With PBEsol, we obtain for AuAg5Sn6 (P-3m1) a formation enthalpy of -0.06 eV atom⁻¹.
Calculations on BaCaRuInO₆ (F4̄3m) (at the lattice parameters of BaCaRuAlO₆) with MVS yield a net magnetic moment μ of 0.30 μB per atom.
Calculations on LiAgCrO₄ (I4̄) (+3.6% axial strain along [001] at fixed cross-section) with revTPSS yield an E_strain of 2.866 meV/atom and an applied uniaxial stress (σ > 0 for tension) of 1.958 GPa.
With r²SCAN+SOC, we obtain for Y₂CoPt (P4/mmm) a net magnetic moment μ of 0.18 μB per atom.
With optB88-vdW, we obtain for CsLuCdS3 (Cmcm) a volume of 27.9 Å^3/atom.
With TM, we obtain for Rb₂TlCl₅ (I4mm) a volume of 32.8 Å^3/atom.
Calculations on Hg5Mg2Se7 (R-3m) with r²SCAN yield a density ρ of 8.302 g/cm3, a mean nearest-neighbour distance of 2.827 Å, a cell length a of 4.002 Å, a length of lattice vector c of 69.40 Å and an average of the 6 shortest interatomic distances from the Se site of 2.841 Å.
Calculations on high cristobalite (SiO₂) (uniaxial strain ε = +4.5% along [111]) with PBEsol yield a volume of 17.5 Å^3/atom. In experiments on unstrained SiO2 (Fd-3m), the volume is 15.04 Å³/atom (diffraction).
Calculations on CmPt₂ (Fd3̄m) (uniaxial strain ε = -0.5% along [111]) with rVV10 yield a net magnetic moment μ of 2.32 μB per atom.
With PBEsol, we obtain for Ba₂GaTaO₆ (I4/mmm) (at the lattice parameters of Sr₂GaTaO₆) a static dielectric constant of 21.3.
Calculations on AuSn₄P₂ (C2/m) with SevenNet-0 (machine-learned potential) yield a volume of 24.8 Å^3/atom.
Calculations on CdAs2 (I4122) with HSE06 yield a threshold energy for strong absorption (10 per micrometer) of 2.189 eV, a reflectance R at λ = 589 nm of 37.09 %, an optical constant n at 589 nm of 4.080, an optical extinction coefficient at a wavelength of 589 nm of 0.371, an optical constant n at 193 nm of 1.444 and an optical extinction coefficient at a wavelength of 193 nm of 2.314.